DFT results

wurtzite zinc monoselenide (+1% uniaxial deformation along [112̄0], cell otherwise fixed) was studied in GGA-PBEsol (remark: without LO-TO splitting), where its highest optical phonon frequency at Γ equals 212 1/cm. Experiment gives unstrained ZnSe (zinc blende, F-43m) a highest zone-centre phonon of 205 cm⁻¹ (powder, 300 K, Raman scattering).

AsSeCl (space group P3m1) (under 1 GPa) was studied in rVV10 (remark: without LO-TO splitting), where its highest optical phonon frequency at Γ equals 265 1/cm.

TiZrBa₂N₄ (space group P4mm) (biaxially strained by +1.2% in the (001) plane) was studied in DFT-LDA (remark: without LO-TO splitting), where its highest optical phonon frequency at Γ equals 787 1/cm.

Within r²SCAN, KHSe (space group R3m) (remark: without LO-TO splitting) is found to have a highest optical phonon frequency at Γ of 2371 1/cm.